| Formula | Space group | Functional | Theoretical energy gap [eV] | experimental value |
|---|---|---|---|---|
| wolframite-type ScNbO4 | P2/c | evGW0@r2SCAN | 5.59 | band gap 4.8 eV (monoclinic wolframite-type, powder, UV-vis diffuse reflectance) |